Simulation summary

Compound  Space group  Theory  Remark  Result  measured
InAu2Ba8N  #65  r2SCAN  -  electrons per atom (filled shells, Ba 5p) 6.0; band centre from the Fermi level (filled shells, Ba 5p) -14.48 eV; electrons per atom (filled shells, Au 5d) 9.9; band centre from the Fermi level (filled shells, Au 5d) -4.80 eV; electrons per atom (filled shells, In 5s) 1.8; band centre from the Fermi level (filled shells, In 5s) -5.08 eV  -
In3PaF8  Pm-3m  r2SCAN  -  distance to the next valence band 0.00 eV  -
PuLaO2I2  #99  r2SCAN+rVV10  -  mean electron effective mass 13.00 m_e  -
AuO2F  #20  r2SCAN+rVV10 shifted to the HSE06 gap  -  refractive index at long wavelengths 2.62; electronic permittivity 6.89; refractive index at 589 nm 3.36; birefringence at long wavelengths 0.742; birefringence at 589 nm 0.889; onset of direct absorption at 1 per μm 2.26 eV  -
Ca2Fe2Ni15  R-3m  r2SCAN  -  states at the Fermi level per eV per atom of its element (Ca 3d) 0.16; states at the Fermi level per eV per atom of its element (Fe 3d) 0.61; states at the Fermi level per eV per atom of its element (Ni 3d) 0.86  -
Th2YCs3Te6  #12  r2SCAN+rVV10  -  mean Bader basin volume (Cs) 39.5 Å³; mean Bader basin volume (Y) 17.4 Å³; mean Bader basin volume (Th) 25.5 Å³; mean Bader basin volume (Te) 47.6 Å³  -
Ir2RuYB  #123  r2SCAN  -  mean Bader basin volume (Y) 12.7 Å³; mean Bader basin volume (Ru) 16.6 Å³; mean Bader basin volume (Ir) 19.0 Å³; mean Bader basin volume (B) 6.1 Å³  -
GaPd3Sr6  #11  r2SCAN  -  electrons per atom (filled shells, Pd 4d) 9.7; band centre from the Fermi level (filled shells, Pd 4d) -2.79 eV; electrons per atom (filled shells, Ga 4s) 1.7; band centre from the Fermi level (filled shells, Ga 4s) -5.92 eV; electrons per atom (filled shells, Ga 4p) 3.0; band centre from the Fermi level (filled shells, Ga 4p) -1.26 eV  -
V6MoFe  Cmmm  r2SCAN  -  unscreened plasma energy of free electrons 5.41 eV; least unscreened plasma energy over polarisations 4.95 eV; lowest plasmon 10.76 eV; plasmonic quality −ε1/ε2 at 633 nm 0.15; sunlight absorbed by an opaque piece 34 %; daylight through a 10 nm film 17 %  -
RhNi3Hf4  #25  r2SCAN  -  permittivity at 633 nm (ε1) -2.3; permittivity at 633 nm (ε2) 20  -
Pd9Sb2Te  P4/mmm  r2SCAN  -  nearest neighbours (Pd–Sb) 2.77 Å; nearest neighbours (Pd–Pd) 2.81 Å; nearest neighbours (Pd–Te) 2.84 Å  -
Pt5Rh5Ru2  #12  r2SCAN  -  resistivity times mean free path along worst axis 8.63 ×10⁻¹⁶ Ω m²  -
C7H8N6O2S  #2  HSE06  -  calculated band gap 2.88 eV  -
CoSi3P3  P21  HSE06  -  calculated least direct gap 2.07 eV; calculated band gap with spin-orbit coupling 1.88 eV  smallest direct gap 1.63 eV (powder, diffuse reflectance), band gap 1.46 eV (powder, diffuse reflectance)
NiGe  P4/nmm  r2SCAN  -  plasma frequency 5.42 eV; rms Fermi velocity 7.14 ×10⁵ m/s; resistivity times mean free path 13.2 ×10⁻¹⁶ Ω m²; lowest plasma frequency 5.29 eV; highest plasma frequency 5.66 eV; resistivity times mean free path along best axis 11.2 ×10⁻¹⁶ Ω m²  -
Sc6CP2S3  #12  r2SCAN  -  mean Bader basin volume (Sc) 10.4 Å³; mean Bader basin volume (C) 19.4 Å³; mean Bader basin volume (P) 25.8 Å³; mean Bader basin volume (S) 25.0 Å³  -
Al6PtLa2Ge4  #166  r2SCAN  -  interband ε2 (3 eV) 16; interband ε2 (5 eV) 11  -
Ti4MnS8  #164  r2SCAN+rVV10  -  nearest neighbours (Ti–S) 2.39 Å; nearest neighbours (Mn–S) 2.50 Å  -
Mg5Y3  #65  r2SCAN  metallic, and in good metals electrons carry most of the heat  bulk over shear modulus 1.56; longitudinal sound speed 5.09 km/s; transverse sound speed 2.99 km/s; mean sound speed 3.31 km/s; Debye temperature 331 K; minimum lattice thermal conductivity 0.69 W/(m K)  -
Sr3AuSn3Bi2  P-62m  r2SCAN+rVV10  -  mean interband ε2 from 800 to 2500 nm 26  -
Ni2CoTi  #139  r2SCAN  -  magnetisation 0.39 T; spin polarisation at Fermi level -14 %  -
K2BaThS4  P2/m  r2SCAN+rVV10  -  calculated least direct gap 2.66 eV; calculated band gap with spin-orbit coupling 2.64 eV  -
In6Rh4La  #121  r2SCAN  -  shear modulus 32.7 GPa; Young's modulus 88.6 GPa; Poisson ratio 0.36; density 8.63 g/cm³; hydrostatic bulk modulus 103 GPa; universal anisotropy index 0.28  -
ThPb2Ba3O9  #164  r2SCAN  -  calculated least direct gap with spin-orbit coupling 1.19 eV  -
BaPd2P2  P4/mmm  r2SCAN  -  states at the Fermi level 0.20 per eV per atom  -
InSr5Se6  #12  HSE06  -  calculated least direct gap 0.69 eV  -
LaCoO3  C2/c  r2SCAN + SOC  -  valence spin splitting 0.00 meV; valence spin splitting coefficient α 0.00 eV Å; conduction spin splitting 0.00 meV; conduction spin splitting coefficient α 0.00 eV Å  -
ZrGa2-type Al2Ti  -  r2SCAN  -  elastic constant (C11) 217 GPa; elastic constant (C12) 63.4 GPa; elastic constant (C13) 73.2 GPa; elastic constant (C22) 229 GPa; elastic constant (C23) 65.8 GPa; elastic constant (C33) 208 GPa  -
Cd2KIO6  #146  r2SCAN  -  electron density of states mass 0.34 m_e; effective density of conduction states at 300 K 4.9e+18 per cm³; distance to the next conduction band 3.50 eV; hole mass 15 m_e; hole density of states mass 25 m_e; effective density of valence states at 300 K 3.1e+21 per cm³  -
Ag4MgCa  #191  r2SCAN  -  volume 21.2 Å³/atom  -
Y3Ni4Ge4  Immm  r2SCAN  -  mean Bader basin volume (Y) 14.5 Å³; mean Bader basin volume (Ni) 14.6 Å³; mean Bader basin volume (Ge) 20.4 Å³  -
La4Pd12Au  Im-3m  r2SCAN  -  reflectance (450 nm) 51 %; reflectance (550 nm) 49 %; reflectance (633 nm) 44 %; reflectance (650 nm) 43 %  -